Calculated properties

## Zr2Cr2CN3 (space group Imm2), no spin
vdW-DF-C09 results
density of electronic states g(E) within roughly 0.4 eV on either side of the Fermi level: 0.556 states/eV per atom

## MoReS2Te2 (space group Imm2), -0.8% biaxial strain in the (001) plane
GGA-PBEsol results
density of electronic states g(E) within roughly 0.4 eV on either side of the Fermi level: 0.405 states/eV per atom
E_strain: 0.963 meV atom⁻¹
mean in-plane stress σ∥ (positive = tensile): -0.828 GPa

## Ni₂Mo₃O₈ (space group P6₃mc), +2% biaxial strain in the (0001) plane
GGA-PBEsol results
remark: doubtful: this method may have relaxed the cell to another structure than the given one
density of electronic states g(E) within roughly 0.4 eV on either side of the Fermi level: 0.420 states/eV per atom
spin polarization near the Fermi level: -32.53 %
largest on-site spin moment: 1.453 μB
E_strain: 9.455 meV atom⁻¹
mean in-plane stress σ∥ (positive = tensile): 6.875 GPa
observed: unstrained Ni2Mo3O8 (hexagonal, polar honeycomb M2Mo3O8 type, P63mc): ordered moment 1.47 μB (single crystal, for Ni, 2 K, single-crystal neutron diffraction)

## YNiS3 (space group Pnma), -2% biaxial strain in the (001) plane
SOGGA results
density of electronic states g(E) within roughly 0.4 eV on either side of the Fermi level: 0.508 states/eV per atom

## AlB5N5As (space group P-6m2), on the lattice of AlB5N5P
MGGAC results
density of electronic states g(E) within roughly 0.4 eV on either side of the Fermi level: 0.033 states/eV per atom

## ZrNbCu2Sn4 (space group Cm), at 16 GPa
r2SCAN+rVV10 results
density of electronic states g(E) within roughly 0.4 eV on either side of the Fermi level: 0.277 states/eV per atom

## MoMn₃Pd₁₂ (space group P4/mmm)
GGA-PBEsol results
density of electronic states g(E) within roughly 0.4 eV on either side of the Fermi level: 0.872 states/eV per atom
spin polarization near the Fermi level: 19.65 %
largest on-site spin moment: 3.784 μB

## AgPAsN (space group C2)
DFT-LDA results
density of electronic states g(E) within roughly 0.4 eV on either side of the Fermi level: 0.063 states/eV per atom

## Sr₄Ir₄Ga₂SiGe (space group I4mm)
GGA-PBEsol results
density of electronic states g(E) within roughly 0.4 eV on either side of the Fermi level: 0.478 states/eV per atom

## ScPdSb₂ (space group P4/nmm)
GGA-PBEsol results
density of electronic states g(E) within roughly 0.4 eV on either side of the Fermi level: 0.586 states/eV per atom
maximum zone-centre vibrational frequency of the computational cell: 183.6 cm⁻¹

## face-centered cubic zirconium
MS1 results
density of electronic states g(E) within roughly 0.4 eV on either side of the Fermi level: 1.439 states/eV per atom

## tantalum digermanide (space group Pnma)
GGA-PBEsol results
density of electronic states g(E) within roughly 0.4 eV on either side of the Fermi level: 0.468 states/eV per atom
GH: 101.1 GPa
aggregate Young's modulus Y (VRH): 249.6 GPa
Poisson's ratio (Voigt–Reuss–Hill average): 0.234
aggregate compressional wave velocity VP: 5.172 km s⁻¹
transverse acoustic velocity vT in polycrystalline form: 3.048 km s⁻¹

## CuInSbS₄ (space group Imma)
TASK results
density of electronic states g(E) within roughly 0.4 eV on either side of the Fermi level: 0.282 states/eV per atom

## Ba₄ZnAg₂Al (space group Pmm2), Pmm2 order with 50% unlike pairs
optPBE-vdW results
density of electronic states g(E) within roughly 0.4 eV on either side of the Fermi level: 0.951 states/eV per atom

## Mg2Sn5S5Se2 (space group R3m), -2.4% biaxial strain in the (10-10) plane, other dimensions held
r²SCAN results
density of electronic states g(E) within roughly 0.4 eV on either side of the Fermi level: 0.057 states/eV per atom
E_strain: 12.77 meV atom⁻¹
mean in-plane stress σ∥ (positive = tensile): -3.848 GPa

## Ga3Al3N5P (space group Pmm2), -1.5% uniaxial strain along [010]
TPSS results
density of electronic states g(E) within roughly 0.4 eV on either side of the Fermi level: 0.045 states/eV per atom

## Nb₇Ni (space group R3̄m), -1% uniaxial strain along [11-20]
GGA-PBEsol results
density of electronic states g(E) within roughly 0.4 eV on either side of the Fermi level: 0.977 states/eV per atom
E_strain: 0.667 meV atom⁻¹
uniaxial stress (+ tensile, − compressive): -1.432 GPa

## HfFe2Pd9 (space group P4/mmm), -1% biaxial strain in the (110) plane
HSE results
density of electronic states g(E) within roughly 0.4 eV on either side of the Fermi level: 0.317 states/eV per atom
spin polarization near the Fermi level: -15.12 %
largest on-site spin moment: 3.874 μB

## ordered TiSe₁.₅Te₀.₅ (space group P6̄m2), +2.4% uniaxial strain along [0001], other dimensions held
rSCAN results
density of electronic states g(E) within roughly 0.4 eV on either side of the Fermi level: 0.549 states/eV per atom

## Cr₃Te₂Se₂ (space group C2/m), no spin
r²SCAN results
density of electronic states g(E) within roughly 0.4 eV on either side of the Fermi level: 1.035 states/eV per atom
ΔE vs. ferromagnetic start: 1401 meV per Cr atom

## Zn₂SbTi₃O₈ (space group R3̄m), on the lattice of Zn2SbNi3O8
optPBE-vdW results
density of electronic states g(E) within roughly 0.4 eV on either side of the Fermi level: 0.464 states/eV per atom

## Ta₈Co₂AlGa (space group P422)
r2SCAN+rVV10+SOC results
density of electronic states g(E) within roughly 0.4 eV on either side of the Fermi level: 0.758 states/eV per atom

## Fe2Pt3Pd7 (space group C2/m), on the lattice of Fe2Pt3Ni7
r2SCAN+rVV10 results
density of electronic states g(E) within roughly 0.4 eV on either side of the Fermi level: 0.696 states/eV per atom
spin polarization near the Fermi level: -23.91 %
largest on-site spin moment: 3.328 μB

## Ca₇In₃O₂ (space group Cmmm), at 1.5 GPa
r²SCAN results
density of electronic states g(E) within roughly 0.4 eV on either side of the Fermi level: 0.296 states/eV per atom

## NbMoTi₂O₈ (space group C222), -4.5% biaxial strain in the (001) plane, other dimensions held
r²SCAN results
remark: doubtful: the average over energy may be far from the value at the Fermi level itself, and can even change the other way
density of electronic states g(E) within roughly 0.4 eV on either side of the Fermi level: 0.236 states/eV per atom

## manganese mononitride (space group I4/mmm)
r²SCAN results
density of electronic states g(E) within roughly 0.4 eV on either side of the Fermi level: 0.301 states/eV per atom
largest on-site spin moment: 3.445 μB
observed: MnN (theta-MnN, tetragonally distorted NaCl type, I4/mmm): ordered moment 3.3 μB (for Mn, 300 K, neutron powder diffraction)

## W₂Pt₅Ge₃Si₅ (space group R3m)
GGA-PBEsol results
density of electronic states g(E) within roughly 0.4 eV on either side of the Fermi level: 0.568 states/eV per atom

## Ta₄CoCu₃Al₄ (space group Amm2), at 20 GPa
optB88-vdW results
density of electronic states g(E) within roughly 0.4 eV on either side of the Fermi level: 0.682 states/eV per atom

## Fe₁₂Si₅ (space group R32)
EV93 results
density of electronic states g(E) within roughly 0.4 eV on either side of the Fermi level: 0.760 states/eV per atom
spin polarization near the Fermi level: -39.62 %
largest on-site spin moment: 2.585 μB

## Pt₃ZrTeSe₇ (space group P3m1), at 1 GPa
MN15-L results
density of electronic states g(E) within roughly 0.4 eV on either side of the Fermi level: 0.257 states/eV per atom

## NbWMo2Co12 (space group P-6m2)
GGA-PBEsol results
density of electronic states g(E) within roughly 0.4 eV on either side of the Fermi level: 0.904 states/eV per atom
spin polarization near the Fermi level: -3.49 %
largest on-site spin moment: 0.260 μB

## Zr₃Nb₄N₇ (space group R3̄m), at 6 GPa
GGA-PBEsol results
density of electronic states g(E) within roughly 0.4 eV on either side of the Fermi level: 0.395 states/eV per atom